Calculated properties

Task: estimate the r2SCAN meta-GGA result for HgPbSn2S3Se in Pm, No. 6.
Answer: volume 26.0 Å³ per atom

Task: estimate the DFT-LDA result for Al2PSb in R3m (+2.4% biaxial strain in the (0001) plane).
Answer: volume 24.8 Å³ per atom

Q: What does rev-vdW-DF2 give for Pb3Zn2S2Te3 in Cm, No. 8?
A: The volume is 31.6 Å³ per atom.

Task: estimate the DFT-LDA result for ZrSnS3Se in P3m1.
Answer: volume 22.0 Å³ per atom

Q: What does HSE06 hybrid DFT give for Ca2Pt3Cu in R-3m?
A: The volume is 18.2 Å³ per atom.

Task: estimate the r2SCAN meta-GGA result for CrB-type TaB.
Answer: volume 11.2 Å³ per atom
When it is measured, the volume is 11.21 Å³/atom (diffraction).

Q: What does HSE06 hybrid DFT give for MgCu2GeSe4 in I-42m, No. 121 (+3% strain applied along the [001] axis)?
A: The volume is 23.0 Å³ per atom.

Q: What does rev-vdW-DF2 give for NiAs-type SnCu in P6_3/mmc, No. 194?
A: The volume is 19.0 Å³ per atom.
In experiments on SnCu (P63/mmc), the volume is 19.33 Å³/atom (diffraction).